Computed values

Formula & Symmetry & Case & Method & Remark & Result & measured \\
\hline
MnCoCd$_2$ & P4/mmm, No. 123 & - & rVV10 & - & atomic volume 16.6 Å^3/atom & - \\
PtGe$_2$SeTe$_2$ & Imm2, No. 44 & - & PET-OMat-S (machine-learned potential) & - & enthalpy of formation -0.06 eV atom⁻¹ & - \\
VSb$_2$S$_6$ & R3, No. 146 & - & SOGGA11 & doubtful: it includes the strain energy of another functional's geometry & enthalpy of formation -0.16 eV atom⁻¹ & - \\
Ti$_3$Si$_5$C$_8$ & P3m1, No. 156 & -2% biaxial strain in the (11-20) plane & DFT (PBEsol) & - & atomic volume 11.0 Å^3/atom & - \\
RbIBr & Cm, No. 8 & - & DFT (PBEsol) & doubtful & electron band mass 0.36 m0 & - \\
ZrNb$_6$Au & Amm2, No. 38 & - & PET-MAD-S 1.6 (machine-learned potential) & - & enthalpy of formation -0.08 eV atom⁻¹ & - \\
La$_2$ZnSb$_4$ & P$\bar{4}$m2, No. 115 & - & r2SCAN meta-GGA & - & enthalpy of formation -0.95 eV atom⁻¹ & - \\
Ge$_3$Si$_4$C$_3$ & Cm, No. 8 & at 12 GPa & r2SCAN meta-GGA & doubtful: the k-mesh, or the interpolation on it, may be too coarse & density of electronic states g(E) within roughly 0.2 eV on either side of the Fermi level 0.118 states/eV per atom & - \\
C$_4$H$_{12}$F$_4$O$_2$Te$_2$Sn$_2$ & P$\bar{1}$, No. 2 & - & HSE06+D3 & - & density 3.262 g/cm^3; mean nearest-neighbour distance 1.436 Å; length of lattice vector a 6.024 Å; length of lattice vector b 7.476 Å; unit-cell parameter c 8.124 Å; first-shell ⟨d⟩ at the Te site 1.880 Å & - \\
V$_2$SnPt$_2$S$_{10}$ & Cm, No. 8 & - & r²SCAN+D3(BJ) & - & enthalpy of formation -0.74 eV atom⁻¹ & - \\
ZnP$_2$ (zinc diphosphide) & Pna2$_1$, No. 33 & at 20 GPa & DFT-LDA & - & calculated band gap E$_g$ 1.16 eV & ZnP2 (P41212) at ambient pressure: band gap = 2.21 eV (optical spectra) \\
AgAlS2 & Pna21 & - & r²SCAN+SOC & doubtful & reciprocal of the direction-averaged inverse hole effective mass 1.097 m0 & - \\
SrMgO$_4$ & C2, No. 5 & - & HSE06 hybrid DFT & - & minimum first-shell distance around O 1.475 Å; maximum first-shell bond length around oxygen 1.475 Å & - \\
La$_2$TiN$_2$Te$_2$ & I4/mmm, No. 139 & - & r2SCAN meta-GGA & - & density 6.582 g/cm^3; mean nearest-neighbour distance 2.524 Å; length of lattice vector a 4.181 Å; unit-cell parameter c 17.58 Å; first-shell ⟨d⟩ at the Te site 3.012 Å & - \\
ordered GaSe$_{0.5}$S$_{0.5}$ & Cm, No. 8 & -3% uniaxial strain along [100], other dimensions held & DSH & doubtful: the step to a band edge, which was taken from another method's bands, may not hold here & calculated E$_g$ (direct) 2.881 eV & - \\
Ni$_3$Ag$_2$In & C2, No. 5 & at 20 GPa & DFT-LDA & - & density of electronic states g(E) within roughly 0.2 eV on either side of the Fermi level 0.661 states/eV per atom & - \\
ZrNi$_2$Cd$_5$ & I4/mmm, No. 139 & - & MACE-MPA-0 (machine-learned potential) & without LO-TO splitting & highest optical phonon frequency at Γ 180 1/cm & - \\
CaIrAlO$_6$ & P$\bar{3}$1c, No. 163 & on the lattice of BaIrAlO6 & AM05 & doubtful: the gap is so narrow that the bands may be crossed or inverted & calculated E$_g$ (direct) 0.164 eV & - \\
Bi$_3$SbV$_4$O$_{16}$ & P2, No. 3 & +0.8% biaxial strain in the (100) plane & DFT (PBEsol) & - & energy relative to the unstrained structure 0.472 meV atom⁻¹; mean in-plane stress σ$_∥$ (positive = tensile) 1.014 GPa & - \\
TiNiGe & P$\bar{6}$2m, No. 189 & +0.8% biaxial strain in the (10-10) plane & PET-MAD-S 1.6 (machine-learned potential) & - & energy relative to the unstrained structure 1.454 meV atom⁻¹; mean in-plane stress σ$_∥$ (positive = tensile) 2.049 GPa & - \\
ordered Hf$_{0.5}$Zr$_{0.25}$Ti$_{0.25}$O$_2$ & P$\bar{4}$2m, No. 111 & - & r2SCAN meta-GGA & - & atomic volume 10.7 Å^3/atom & - \\
Sr4ZnCdSi4O2S12 & P-4 & - & r2SCAN meta-GGA & - & electron band mass 0.40 m0 & - \\
La6As3PSe2 & C2/m & - & MACE-MPA-0 (machine-learned potential) & - & Hill shear modulus 39.55 GPa; polycrystalline Young's modulus (Hill) 99.18 GPa; Poisson's ratio from the Hill-averaged bulk and shear moduli 0.254; polycrystalline longitudinal sound velocity 4.481 km/s; S-wave velocity of the polycrystalline material 2.574 km/s; Debye temperature derived from elastic moduli 277.3 K & - \\
ZrRuCoAl & F$\bar{4}$3m, No. 216 & - & DFT (PBEsol) & without LO-TO splitting & highest optical phonon frequency at Γ 299 1/cm & - \\
In5AlP3Sb3 & P3m1 & - & SCAN & doubtful: it includes the strain energy of another functional's geometry & enthalpy of formation -0.24 eV atom⁻¹ & - \\
Bi$_3$S$_3$O$_2$ & I4/mmm, No. 139 & at 2 GPa & vdW-DF-C09 & - & calculated E$_g$ (direct) 0.258 eV & - \\
CoPd$_5$ & R32, No. 155 & - & PET-OMat-S (machine-learned potential) & - & elastic constant C$_{44}$ 35.24 GPa; Poisson's ratio from the Hill-averaged bulk and shear moduli 0.369; polycrystalline longitudinal sound velocity 4.409 km/s; S-wave velocity of the polycrystalline material 2.007 km/s; Debye temperature derived from elastic moduli 274.6 K & - \\
CrRuFe$_2$ & P4/mmm, No. 123 & - & DFT (PBEsol) & doubtful & length of lattice vector a 3.548 Å; unit-cell parameter c 3.615 Å; density 9.661 g/cm^3; mean nearest-neighbour distance 2.509 Å; minimum first-shell distance around Fe 2.509 Å; maximum first-shell bond length around iron 2.533 Å & - \\
Ir$_3$Co & I4/mmm, No. 139 & +1% uniaxial strain along [001] & DFT (PBEsol) & - & net spin moment 0.30 Bohr magnetons per atom & - \\
alpha′-CoFe & - & - & DFT-LDA & doubtful: it includes the strain energy of another functional's geometry & total-energy difference E − E_C2/m 87.44 meV atom⁻¹ & - \\
N (nitrogen) & C222$_1$, No. 20 & - & PET-OMAD-S+D3(BJ) (machine-learned potential) & doubtful: it relaxed to a cell whose proportions differ from the given one's by over 8% & atomic volume 23.0 Å^3/atom & - \\
BaTa$_2$S$_6$ & C2/m, No. 12 & - & DFT (PBEsol) & - & reciprocal of the direction-averaged inverse hole effective mass 0.475 m0 & - \\